HSE06 hybrid DFT gives Bi2O2(SeO3) (space group Aem2) a calculated band gap of 3.94 eV.
In the lab, CrBr3 (R-3) shows a volume of 25.74 Å³/atom (diffraction). r2SCAN+rVV10 predicts that rhombohedral CrBr3 has a volume of 26.5 Å³ per atom.
DD-r2SCANH with spin-orbit coupling predicts that rhombohedral La2MnH7 (space group R-3m) has a calculated band gap of 2.66 eV.
When Li3AuS2 (Ibam) is measured, the volume is 17.04 Å³/atom (153 K, diffraction). r2SCAN meta-GGA gives tetragonal Li3AuS2 (space group P4_2/mcm) a volume of 17.5 Å³ per atom.
DFT (PBE) predicts that full-Heusler Ni2HfSn has a magnetic moment of 0.00 μB per atom.
r2SCAN+U predicts that orthorhombic CeLuPaO6 (space group Imm2) has a magnetic moment of 0.00 μB per atom.
r2SCAN meta-GGA predicts that tetragonal SiB4S4 (space group I-4) has a formation energy of -0.31 eV per atom.
DFT (PBE) predicts that LiScSn (space group P63/mmc) has a formation energy of -0.58 eV per atom.
a learned potential, on a structure that the potential relaxed and DFT didn't predicts that monoclinic MnAs2Se4 (space group C2/c) has a volume by a learned potential, on a structure that it relaxed and DFT didn't of 24.13 Å³ per atom, a formation energy by a learned potential, on a structure that it relaxed and DFT didn't of -0.352 eV per atom and an energy above rivals by a learned potential, on a structure that it relaxed and DFT didn't of 21 meV per atom.
r2SCAN meta-GGA gives tetragonal LiBePO4 (space group I-4) a density of 2.67 g/cm³, an energy above competing phases of 23 meV/atom and a cohesive energy of 5.55 eV/atom.
In experiments on Zn (P63/mmc), the volume is 15.21 Å³/atom (diffraction). r2SCAN meta-GGA predicts that trigonal Zn (space group P-3m1) has a volume of 14.7 Å³ per atom.
r2SCAN meta-GGA predicts that rhombohedral CaCoF6 (space group R-3) has a formation energy of -2.78 eV per atom.